First-principles data

With SCAN, we obtain for Sn4SiGe3 in Pm a density of states within about 0.2 eV of the Fermi level of 0.095 states/eV per atom. With DFT (LDA), we obtain for AsTe in Fm-3m ((111)-plane biaxial strain: -0.5%) an energy relative to the unstrained cell of 0.140 meV/atom and a mean in-plane stress, positive in tension of -0.286 GPa. With rev-vdW-DF2, we obtain for ordered W₀.₂₅Mo₀.₇₅Te₂ in Pmm2 (sheared by +3% between the [010] and [001] axes) a mean distance to the nearest neighbour of 2.729 Å, a shortest distance from Te to its first shell of neighbours of 2.728 Å and a longest distance from Te to its first shell of neighbours of 2.738 Å. Calculations on CuMnSb in I-4m2 with DFT (r2SCAN) yield a magnetic moment of 0.00 μB/atom. With PET-OMAD-S (machine-learned potential), we obtain for ordered Al₀.₂₅Ga₀.₇₅P in P-43m ((001)-plane biaxial strain: +3%) a lowest optical phonon at the zone centre (negative if imaginary) of 93.37 cm⁻¹. Calculations on AuGa₂ in Fm-3m with rSCAN yield a volume of 19.0 Å³/atom. Experiment gives it a volume of 18.57 Å³/atom (diffraction). With DFT-PBEsol, we obtain for BaCdBiF in P4/nmm a volume of 26.0 Å³/atom. With DFT-PBE, we obtain for ordered BaZr₀.₅Ti₀.₅O₃ in Fm-3m a lattice constant a of 8.242 Å, a density of 6.048 g/cm³ and a mean distance to the nearest neighbour of 2.197 Å. Calculations on Na₂MgSn in P6₃/mmc ((0001)-plane biaxial strain: -1.5%) with DFT-PBEsol yield a lattice constant a of 4.944 Å, a lattice constant c of 10.01 Å, a density of 2.962 g/cm³, a mean distance to the nearest neighbour of 3.062 Å, a shortest distance from Sn to its first shell of neighbours of 2.855 Å and a longest distance from Sn to its first shell of neighbours of 2.855 Å. As measured, unstrained Na2MgSn (P63/mmc) has a = 5.049, c = 10.095 Å (single crystal, single-crystal X-ray diffraction). With optB88-vdW, we obtain for Si in Cmcm (remark: doubtful: the k-mesh, or the interpolation on it, may be too coarse) a density of states within about 0.4 eV of the Fermi level of 0.445 states/eV per atom. Calculations on a sheet of As4Se3S3 with DFT-PBE (remark: doubtful) yield an ionization potential of 5.62 eV. Calculations on ordered In₀.₅Ga₀.₅AlO₃ in Cm (uniaxial [100] strain of +1%) with RPBE (remark: doubtful) yield a hole mass (harmonic mean over directions) of 3.425 m_e.